Benchmark for Sr2CuFeO3Se (P4/nmm)

Lattice constant c
- calculated, GGA-PBEsol: 15.89 Å
- calculated, r²SCAN: 15.99 Å
- expt.: 15.971 Å (300 K, synchrotron powder X-ray diffraction)

Lattice constant a
- calculated, r²SCAN: 3.943 Å
- calculated, GGA-PBEsol: 3.882 Å
- expt.: 3.938 Å (300 K, synchrotron powder X-ray diffraction)